Computed values

Within hybrid DFT (HSE06), rock salt strontium selenide in Fm-3m, #225 (ε_biax = -2.4% in the (001) plane) is found to have a computed band gap E_g of 2.90 eV. As measured, unstrained SrSe (NaCl type, Fm-3m) has an optical gap of 3.73 eV (300 K, absorption edge).

wurtzite cadmium telluride in P6_3mc, #186 was studied in DFT-PBEsol, where its Voigt–Reuss–Hill shear modulus equals 13.80 GPa, its polycrystalline Young's modulus (Hill) equals 37.30 GPa, its elastic tensor component C11 equals 61.01 GPa, its elastic tensor component C12 equals 34.98 GPa and its elastic tensor component C13 equals 28.19 GPa. In experiments on CdTe (F-43m), the shear modulus is 14.2 GPa. In experiments on CdTe (zincblende, F-43m), the Young's modulus is 37 GPa.

ZrPtGe in F-43m was studied in DFT-PBEsol, where its frequency of the lowest Γ-point optical mode (negative values denote imaginary frequencies) equals 177.2 cm^-1, its ⟨ε_∞⟩ equals 17.29, its polarization-averaged long-wavelength refractive index equals 4.158 and its birefringence (n_e − n_o) equals 0.000.

Within DFT-PBEsol, LaAg in Pm-3m is found to have a mean atomic volume of 26.4 Å³ per atom. Measurements on it find a volume of 26.58 Å³/atom (diffraction).